[r2SCAN meta-GGA] Os-Be compound OsBe in Pm-3m, no. 221: average volume per atom = 10.8 Å³ per atom
[r2SCAN meta-GGA] yttrium ruthenium germanide (Y2Ru3Ge5) in Ibam, no. 72: average volume per atom = 17.5 Å³ per atom
[r2SCAN+rVV10] La-Rh-Bi compound LaRhBi in F-43m, no. 216: average volume per atom = 26.5 Å³ per atom
[r2SCAN meta-GGA] rhenium aluminum silicide (Re2Al3Si) in P4mm, no. 99: average volume per atom = 13.9 Å³ per atom
[r2SCAN meta-GGA] NaPo6Te2 in R-3, no. 148: average volume per atom = 35.5 Å³ per atom
[r2SCAN meta-GGA] PdBO2 in R-3m, no. 166: average volume per atom = 8.3 Å³ per atom
[r2SCAN+rVV10] Au2O(SeO3)2 in Pba2: average volume per atom = 14.3 Å³ per atom [lab value: volume = 14.18 Å³/atom (diffraction)]
[HSE06+D3] indium iodide (InI) in P63/mmc, no. 194: average volume per atom = 39.2 Å³ per atom [lab value: InI (Cmcm): volume = 37.35 Å³/atom (diffraction)]
[r2SCAN meta-GGA] Mg2SiC2 in I-42d, no. 122: average volume per atom = 11.9 Å³ per atom
[r2SCAN meta-GGA] BaGeF6 in R-3m, no. 166: average volume per atom = 13.8 Å³ per atom [lab value: volume = 13.63 Å³/atom (diffraction)]
[DFT (PBEsol)] Y-Th compound YTh3 in P-6m2, no. 187: average volume per atom = 30.5 Å³ per atom
[r2SCAN meta-GGA] scandium zirconium nitride (ScZrN2) in R-3m, no. 166: average volume per atom = 11.7 Å³ per atom
[r2SCAN+rVV10] hafnium zinc nitride (Hf2ZnN) in P63/mmc, no. 194: average volume per atom = 15.4 Å³ per atom
[DFT (PBEsol)] molybdenum nickel phosphide (MoNiP2) in P63/mmc, no. 194: average volume per atom = 13.1 Å³ per atom
[r2SCAN meta-GGA] barium indium tin phosphide (BaInSnP2) in P-3m1, no. 164: average volume per atom = 28.0 Å³ per atom
[r2SCAN meta-GGA] strontium aluminum silicide (Sr4AlSi7) in R3, no. 146: average volume per atom = 23.9 Å³ per atom